First-principles data

With r2SCAN+U, we obtain for MgVBrCl3 (P2/m) a maximum on-site magnetic moment of 2.40 Bohr magnetons, a magnetization of 0.00 T and a magnetic energy difference ΔE = E_other − EFM (lowest-energy other order) of -113 meV per magnetic atom.
With r²SCAN, we obtain for Fe3 Mn1 N4 (#156) a calculated density of 5.27 g cm⁻³, a formation energy with respect to competing phases of 67 meV atom⁻¹, a cohesive energy Ec of 4.74 eV per atom and a total DOS at the Fermi energy of 0.33 per eV per atom.
With r²SCAN, we obtain for Ce2 Co3 Ge5 (#72) a maximum on-site magnetic moment of 1.16 Bohr magnetons, a magnetization of 0.00 T and a magnitude of the spin polarization at the Fermi level of 56 %.
With HSE06, we obtain for Cu3 Se2 Ta1 Te2 (#35) a theoretical direct gap Eg^dir of 2.38 eV.
With r²SCAN, we obtain for Ni17 Pr2 (#194) a calculated density of 8.84 g cm⁻³, a formation energy with respect to competing phases of 17 meV atom⁻¹ and a total DOS at the Fermi energy of 0.96 per eV per atom.
Calculations on matlockite-type TbOCl with PBE yield an E_form of -3.09 eV per atom. Experiment gives TbOCl (P4/nmm) a formation enthalpy of -981.8 kJ/mol (powder, average of published experimental values).
Calculations on Lu2 O6 Pb1 Ti1 (#11) with HSE06 yield a theoretical direct gap Eg^dir of 2.82 eV.
With r²SCAN, we obtain for CoAsTe (Pbca) a theoretical bandgap of 0.22 eV.
Calculations on Ba7 Fe2 O10 (#139) with r2SCAN+U yield a maximum on-site magnetic moment of 3.73 Bohr magnetons, a magnetization of 0.00 T and a magnetic energy difference ΔE = E_other − EFM (lowest-energy other order) of -183 meV per magnetic atom.
With r²SCAN, we obtain for Li1 O4 Sc1 Ti1 (#26) a magnetization M of 0.00 μ_B/atom.
With r2SCAN+U, we obtain for Cs3 Mn3 O16 V4 (#2) a calculated density of 3.89 g cm⁻³ and a formation energy with respect to competing phases of -18 meV atom⁻¹.
Calculations on Ba1 Li2 O4 Si1 (#121) with HSE06 yield a theoretical bandgap of 6.38 eV.
Calculations on NaLaRuH6 (F-43m) with r²SCAN yield a magnetization M of 0.00 μ_B/atom.
With PBE, we obtain for P1 Rh2 S3 (#4) a magnetization M of 0.00 μ_B/atom.
Calculations on K3 Pb13 (#202) with r²SCAN yield a calculated density of 7.54 g cm⁻³, a formation energy with respect to competing phases of 137 meV atom⁻¹, a cohesive energy Ec of 2.48 eV per atom and a total DOS at the Fermi energy of 0.68 per eV per atom.
Calculations on Ag2 Ge1 S3 (#36) with HSE06 yield a magnetization M of 0.00 μ_B/atom.
Calculations on Ag1 As1 O6 Te1 (#146) with r²SCAN yield a magnetization M of 0.00 μ_B/atom.
Calculations on F2 O11 Te4 (#5) with r²SCAN yield a theoretical direct gap Eg^dir of 1.64 eV.
Calculations on Li4CoO4 (P-1) with r²SCAN yield an E_form of -1.77 eV per atom.
Calculations on cementite (Fe3C) (#62) with r²SCAN yield a magnetization M of 1.40 μ_B/atom. In the lab, Fe3C (Pnma) shows a saturation moment per atom of 1.2 μB (cementite, 291 K, average per Fe atom at 18 C).
With r²SCAN, we obtain for Li5 O6 Pt1 (#12) a volume of 8.6 Å^3/atom.
Calculations on Ag1 Au1 F5 (#74) with r²SCAN yield a theoretical bandgap of 0.76 eV.
With PBE, we obtain for Ag2 Ca1 O4 (#88) a magnetization M of 0.00 μ_B/atom.
Calculations on ErRhBe (Pnma) with PBE (remark: 4f moments left out) yield a magnetization M of 0.00 μ_B/atom.
With r²SCAN, we obtain for F6 Na2 Np1 (#71) a calculated density of 5.37 g cm⁻³, a formation energy with respect to competing phases of -43 meV atom⁻¹ and a cohesive energy Ec of 4.91 eV per atom.
Calculations on NaLi2GaP2 (I-42d) with r²SCAN yield an ε∞ (r2SCAN) of 7.49.
With r2SCAN+U, we obtain for AgNi3Cl8 (P2/m) (remark: the magnetic order is undecided) a magnetization M of 0.00 μ_B/atom.
Calculations on La2 O9 Ti3 (#65) with r²SCAN yield a calculated density of 5.35 g cm⁻³, a formation energy with respect to competing phases of 39 meV atom⁻¹ and a cohesive energy Ec of 6.93 eV per atom.
Calculations on Ac2 Li1 O6 Ta1 (#14) with HSE06 yield an E_form of -3.21 eV per atom.
Calculations on ScFe4P2 (P42/mnm) (no spin) with r²SCAN yield a volume of 11.7 Å^3/atom.
With diffusion Monte Carlo on cohesion (with LDA's fixed nodes, against r2SCAN), we obtain for Al1 I6 Mg1 Na1 (#2) a diffusion Monte Carlo correction to the cohesive energy of 0.05 eV per atom.
With HSE06, we obtain for Ag4 F5 Na1 (#166) a theoretical direct gap Eg^dir of 2.39 eV.